Simulation summary

When the (0001) face of ferric sulfide (Fe2S3) in R-3c, #167 (6.9 Å thick film) is calculated with DFT-PBE (remark: doubtful), the surface energy is 1.20 J/m2.

When GeO2 in P6422 is calculated with DFT-PBEsol, the density is 3.463 g/cm³ and the lattice constant a is 5.408 Å. In the lab, GeO2 (amorphous) shows a density of 3.63 g/cm³ (290 K).

When HfSiTa in Amm2, #38 is calculated with DFT-PBE (remark: doubtful: the average over energy may be far from the value at the Fermi level itself, and can even change the other way), the density of states within about 0.4 eV of the Fermi level is 0.675 states/eV per atom.

When the (110) surface of Ti in Fm-3m (8.6 Å film) is calculated with DFT-PBE (remark: doubtful: it includes the strain energy of another functional's geometry), the surface energy is 1.87 J/m2. When Ti (P63/mmc) is measured, the mean surface energy is 1.7 J/m².

We ran SevenNet-0 (machine-learned potential) on ordered Ta0.5Nb0.5Te4 in P422, #89 and found that its formation energy is -0.34 eV/atom.

We ran DFT-PBE on a neutral Mo vacancy in V2TaMoC4 in C2/m (32-atom cell) and found that its density of states within about 0.4 eV of the Fermi level is 0.430 states/eV per atom.

When a (11-20)-oriented trigonal barium disilicide surface (6.1 Å thick film) is calculated with RPBE (remark: doubtful: it includes the strain energy of another functional's geometry), the surface energy is 0.40 J/m2.

We ran optB88-vdW on PbGe in F-43m and found that its density of states within about 0.2 eV of the Fermi level is 0.206 states/eV per atom and its mean Fermi velocity is 8.061 10⁵ m/s.

When a (10-10)-oriented CdMg3Te6Zn2 surface in P31m, #157 (20.1 Å thick film) is calculated with DFT-PBEsol, the surface energy is 0.30 J/m2.

When a (001)-oriented beta-cobalt surface (3.5 Å thick film) is calculated with DFT-PBEsol, the surface energy is 2.88 J/m2. Experimentally, Co (Fm-3m) has a mean surface energy of 1.95 J/m² (solid-vapour, near melting point).

We ran PET-OMat-S (machine-learned potential) on ordered In0.5Ga0.5Sb in P3m1, #156 and found that its volume is 33.4 Å³/atom.

When a (110)-cut slab of CoFe (~12 Å thick, outermost Fe replaced by Pt) is calculated with DFT (LDA), the density of states within about 0.2 eV of the Fermi level is 0.987 states/eV per atom, the spin polarisation near the Fermi level is -43.86 % and the largest spin moment on one atom is 2.597 μB.

When the (100) face of tungsten diarsenide (WAs2) in C2/m, #12 (8.0 Å thick film) is calculated with DFT-PBE, the work function is 4.61 eV.

When As3BiNi4 in Imm2, #44 is calculated with DFT-PBEsol, the density of states within about 0.2 eV of the Fermi level is 0.426 states/eV per atom.

When a (001)-cut slab of indium(I) chloride (InCl) (~9 Å thick, outermost In replaced by Li) is calculated with DFT-PBEsol, the electron affinity is 3.52 eV.

When substitutional nitrogen on the carbon site in 211 MAX phase AlCNb2 (1 out of 8) is calculated with DFT-PBEsol, the lattice constant a is 3.086 Å, the lattice constant c is 13.83 Å, the mean distance from the doped site to its 6 nearest neighbours is 2.159 Å and the change in volume per atom is -0.285 %.

We ran DFT-r2SCAN on ordered Al0.75In0.25N in P-43m, #215 and found that its transverse speed of sound in a polycrystal is 4.818 km/s and its elastic Debye temperature is 705.6 K.

When the (11-20) surface of GaAlP2 in P3m1 (9.6 Å film) is calculated with DFT-r2SCAN, the electron affinity is 3.82 eV.

When inverse perovskite lithium barium hydride is calculated with DFT (LDA), the hole mass (harmonic mean over directions) is 0.305 m_e.

When substitutional niobium on the tantalum site in N3TaVW in P-6, #174 (25% Nb-doped) is calculated with LDA+SOC, the density of states within about 0.4 eV of the Fermi level is 0.577 states/eV per atom.

When substitutional sulfur on the oxygen site (site 2 of 5) in ordered Cd0.4Zn0.6O in Cm, #8 (1 out of 15) is calculated with WC (remark: doubtful: it includes the strain energy of another functional's geometry), the substitution energy is 1.63 eV.

When a (11-20)-oriented ordered Ga0.6Al0.4As surface in R3m, #160 (4.1 Å thick film) is calculated with DFT-PBE, the ionization potential is 5.37 eV.

We ran HSE06@PBE on a sheet of alpha-PbO in P4/nmm (4 layers) and found that its theoretical smallest direct gap is 2.937 eV. When bulk PbO (P4/nmm) is measured, the smallest direct gap is 2.84 eV (300 K, optical absorption).

When CSeTa2 in P-6m2, #187 is calculated with DFT-PBE, the formation energy is -0.41 eV/atom.

When Sc3InGa2N6 in C2/m is calculated with DFT-PBEsol (remark: doubtful), the electron effective mass is 0.56 m_e.

We ran DFT-PBE on the (001) surface of Fe2CoNi in Cmcm (4.1 Å film) and found that its density of states within about 0.2 eV of the Fermi level is 0.865 states/eV per atom, its spin polarisation near the Fermi level is -53.89 % and its largest spin moment on one atom is 2.909 μB.

We ran DFT-PBEsol on a (11-20)-oriented B2NP surface in R3m, #160 (7.2 Å thick film) and found that its surface energy is 0.72 J/m2.

We ran DFT-r2SCAN on CNTi2 in R-3m, #166 and found that its volume is 9.8 Å³/atom.

We ran DFT-r2SCAN on millerite (nickel(II) sulfide) in R3m, #160 and found that its lattice constant a is 9.505 Å and its lattice constant c is 3.124 Å. Experiment gives NiS (R3m) a = 9.616, c = 3.152 Å (millerite).

We ran DFT-PBE on substitutional niobium on the zirconium site (site 1 of 2) in ordered Hf0.25Zr0.75O2 in I-42m, #121 (1 out of 6) and found that its net spin moment of the cell is 1 μB.

We ran DFT-r2SCAN on ZrO2 in P42/nmc (remark: doubtful: it includes the strain energy of another functional's geometry) and found that its formation energy is -3.77 eV/atom. Experiment gives ZrO2 (phase not stated) a formation enthalpy of -260 kcal/mol.

When a (010)-oriented B2CoNi surface in Amm2, #38 (5.8 Å thick film) is calculated with DFT (LDA) (remark: doubtful: it includes the strain energy of another functional's geometry), the surface energy is 3.37 J/m2.